We ran MACE-MPA-0 (machine-learned potential) on YSc2InN4 (space group I-4m2) and found that its elastic tensor component C44 is 131.3 GPa. When ordered Ge1.5Si1.5N4 (space group P-6) ((11-20) in-plane biaxial strain of +2.4%) is calculated with PET-OMat-S (machine-learned potential), the mean atomic volume is 12 Å³ per atom. We ran SCAN on AuCu5Sn4Bi2 (space group Cm) (remark: doubtful: it includes the strain energy of another functional's geometry) and found that its E_form is 0.0 eV/atom. We ran LAK on dihafnium nitride (space group P42/mnm) (P = 4 GPa) and found that its D(E) averaged from about 0.2 eV below to about 0.2 eV above E_F is 0.381 states/eV per atom. When indium(III) arsenide (space group P4/nmm) is calculated with PBE+D3(BJ) (remark: doubtful), the mean Fermi velocity ⟨v_F⟩ is 5.138 10⁵ m/s. In experiments on Ag2Se (P212121), the Debye temperature is 141 K (298 K). When silver(I) selenide (space group Cmcm) (unrelaxed symmetry: Cmcm) is calculated with SevenNet-0 (machine-learned potential), the Hill-averaged shear modulus G_H is 6.93 GPa, the aggregate Young's modulus Y (VRH) is 18.94 GPa, the VRH Poisson's ratio is 0.365, the longitudinal wave speed c_L in a polycrystal is 2.203 km/s, the polycrystalline shear wave velocity is 1.015 km/s and the θ_D from elastic constants is 117.7 K. Experimentally, MgMoO4 (C2/m) has an optical gap of 4.97 eV (the energy at which the edge's Urbach tails converge, from 100 to 500 K, by optical absorption, on a single crystal). When magnesium molybdate (space group Cmcm) is calculated with r²SCAN0, the calculated electronic band gap is 6.4 eV. In the lab, unstrained AlCl3 (C2/m) shows a volume of 22.09 Å³/atom (diffraction). When aluminium chloride (space group C2/m) ((001) in-plane biaxial strain of -2.4%) is calculated with PET-MAD-S 1.6+D3(BJ) (machine-learned potential), the mean atomic volume is 21 Å³ per atom. Measurements on unstrained FeTiO3 (R-3) find an ordered moment of 4 μB (for Fe, approximate, neutron diffraction). When ferrous titanate (space group R-3) (cell parameters taken from FeNiO3) is calculated with PBE, the D(E) averaged from about 0.2 eV below to about 0.2 eV above E_F is 0.315 states/eV per atom, the spin polarization near the Fermi level is -99.99 % and the largest atomic spin magnetic moment is 3.438 Bohr magnetons. When ordered MoS1.5Se0.5 (space group P-3m1) is calculated with PBE+D3(BJ), the crystallographic density D_x is 5.693 g cm⁻³, the mean nearest-neighbour distance is 2.422 Å, the lattice parameter along the a axis is 3.179 Å and the unit-cell edge length c is 24.47 Å. We ran PBE on wurtzite aluminum nitride (uniaxially strained by +0.8% along [0001]) and found that its lowest q = 0 optical phonon frequency ν_opt (minus sign if imaginary) is 233.2 1/cm. We ran PET-OMat-S (machine-learned potential) on TaSiC2 (space group P-4m2) and found that its mean atomic volume is 12 Å³ per atom. When GaAlO3 (space group R-3) is calculated with PBEsol, the mean atomic volume is 9 Å³ per atom. We ran MACE-MPA-0 (machine-learned potential) on ordered In0.25Ga0.5Al0.25Sb (space group R3m) and found that its Hill-averaged shear modulus G_H is 22.87 GPa, its aggregate Young's modulus Y (VRH) is 59.06 GPa, its elastic tensor component C11 is 83.07 GPa, its elastic tensor component C12 is 31.05 GPa, its elastic tensor component C13 is 26.18 GPa and its elastic tensor component C33 is 91.20 GPa. As measured, unstrained B (R-105 (rhombohedral), R-3m) has a density of 2.35 g/cm³ (single crystal). As measured, unstrained B (α-rhombohedral, R-3m) has a = 4.91, c = 12.57 Å. When α-boron (space group R-3m) (uniaxially strained by -1.5% along [1-100]) is calculated with PBEsol, the lattice parameter along the a axis is 4.829 Å, the unit-cell edge length c is 12.52 Å, the crystallographic density D_x is 2.533 g cm⁻³, the mean nearest-neighbour distance is 1.716 Å, the shortest B nearest-neighbour distance is 1.665 Å and the longest B bond length in the first coordination shell is 2.012 Å. We ran PBEsol on Sr2HfRuO6 (space group C2/m) (+1% (100) biaxial strain, out-of-plane dimension fixed) and found that its net spin moment is 0.2 μB per atom. When MnFe6Pt2Ni (space group P4mm) is calculated with PET-OMat-S (machine-learned potential), the elastic tensor component C44 is 96.25 GPa, the VRH Poisson's ratio is 0.330, the longitudinal wave speed c_L in a polycrystal is 4.666 km/s, the polycrystalline shear wave velocity is 2.351 km/s and the θ_D from elastic constants is 340.3 K. In the lab, FeCo2In (Fm-3m) shows a volume of 11.67 Å³/atom (diffraction). We ran PBE on Heusler FeCo2In (space group Fm-3m) and found that its mean atomic volume is 13 Å³ per atom. We ran MACE-MPA-0 (machine-learned potential) on Co3PdSi4 (space group R3) and found that its lowest q = 0 optical phonon frequency ν_opt (minus sign if imaginary) is 122.7 1/cm. When PbSrTi2O6 (space group Fm-3m) is calculated with MACE-MPA-0+D3(BJ) (machine-learned potential), the longitudinal wave speed c_L in a polycrystal is 6.937 km/s, the polycrystalline shear wave velocity is 3.936 km/s and the θ_D from elastic constants is 566.2 K. We ran HSE06 on Cs2TlGaF6 (space group Fm-3m) and found that its calculated electronic band gap is 6.0 eV. We ran PBE on a 2D slab of In2Ga4Se3S3 (+6% uniaxial strain along the shortest lattice vector) (remark: doubtful) and found that its electron affinity is 4.4 eV. We ran PBE on Na3BrI2 (space group P-3m1) (+3% biaxial strain in the (0001) plane, other dimensions held) and found that its strain energy per atom is 5.243 meV per atom and its mean in-plane stress σ_∥ (positive = tensile) is 1.021 GPa. We ran r²SCAN+rVV10 on Zr2TiSnS8 (space group C2/m) (C2/m chemical order, 67% hetero-pairs) and found that its calculated electronic band gap is 0.0 eV. We ran PBE+D3(BJ) on W2Mo2S7Se (space group P3m1) and found that its E_form is -0.9 eV/atom. We ran PBE+D3(BJ) on PtNiTe2 (space group R3m) and found that its D(E) averaged from about 0.2 eV below to about 0.2 eV above E_F is 0.523 states/eV per atom and its mean Fermi velocity ⟨v_F⟩ is 6.955 10⁵ m/s. When HfZrTiN3 (space group P-3m1) (P-3m1 chemical order, 0% hetero-pairs) is calculated with PBEsol, the crystallographic density D_x is 9.179 g cm⁻³, the mean nearest-neighbour distance is 2.197 Å, the lattice parameter along the a axis is 3.139 Å and the unit-cell edge length c is 15.25 Å. When SnPb4SeTe4 (space group R3m) is calculated with PBEsol, the E_form is -0.4 eV/atom. When Ta4VC5 (space group R-3m) (+2% (0001) biaxial strain, out-of-plane dimension fixed) is calculated with optB88-vdW, the D(E) averaged from about 0.2 eV below to about 0.2 eV above E_F is 0.419 states/eV per atom. Experiment gives unstrained CaPd5 (P6/mmm) a volume of 16.15 Å³/atom (diffraction). We ran PBE on CaPd5 (space group P6/mmm) ((0001) in-plane biaxial strain of -0.8%) and found that its mean atomic volume is 18 Å³ per atom. We ran PBE on KMo2AgC2 (space group P-6m2) (uniaxially strained by -1.5% along [0001]) and found that its mean atomic volume is 16 Å³ per atom. We ran PBEsol+D3(BJ) on 6H-germanium carbide (space group P63mc) (input structure in space group P63mc) and found that its mean atomic volume is 12 Å³ per atom.